DFT results

[DFT (PBE)] Al4N3P in Pm, No. 6, ε_biax = +1% in the (001) plane: volume per atom = 13 Å3/atom
[PET-MAD-S 1.6 (machine-learned potential)] ordered MgS0.1Se0.8Te0.1 in Cm, No. 8: volume per atom = 27 Å3/atom
[BLYP] HfTi2CN2 in P-3m1, No. 164: volume per atom = 11 Å3/atom
[DFT (PBEsol)] ZrWSe4 (zirconium tungsten selenide) in P4/mmm, No. 123: volume per atom = 21 Å3/atom
[revPBE] PtNiSi (platinum nickel silicide) in F-43m, No. 216, at a pressure of 10 GPa: volume per atom = 14 Å3/atom
[DFT (PBEsol)] wurtzite CdTe in P63mc: volume per atom = 34 Å3/atom [experiment: CdTe (F-43m): volume 34.01 Å³/atom (diffraction)]
[DFT (PBE)] HfGeSiN4 in Cm, -2.4% biaxial strain in the (001) plane: volume per atom = 11 Å3/atom
[DFT-LDA] 2H-tungsten diselenide: volume per atom = 20 Å3/atom [experiment: volume 20.26 Å³/atom (diffraction)]
[r2SCAN meta-GGA] ordered Hg0.5Zn0.5S in Cm, No. 8, uniaxial [010] strain of +3%: volume per atom = 23 Å3/atom
[DFT (PBE)] α-scandium: volume per atom = 25 Å3/atom [experiment: volume 25.00 Å³/atom (diffraction)]
[r2SCAN meta-GGA] Cd2ZnF2Br4 in Pmmm, No. 47: volume per atom = 29 Å3/atom
[DFT (PBEsol)] TaWCr2P4 (tantalum tungsten chromium phosphide) in Amm2, No. 38, at a pressure of 3 GPa: volume per atom = 13 Å3/atom
[EAM (force field)] W5Mo2 in Fmmm, +3.6% uniaxial strain along [010]: volume per atom = 16 Å3/atom
[DFT (PBE)] L12 Fe3Pt in Pm-3m, No. 221: volume per atom = 13 Å3/atom [experiment: volume 12.97 Å³/atom (diffraction)]
[PET-OMat-S (machine-learned potential)] Ti2C in R-3m: volume per atom = 13 Å3/atom
[PET-OMAD-S (machine-learned potential)] SrCaPt3O8 (strontium calcium platinum oxide) in R3m, No. 160, uniaxial [11-20] strain of -0.8%: volume per atom = 14 Å3/atom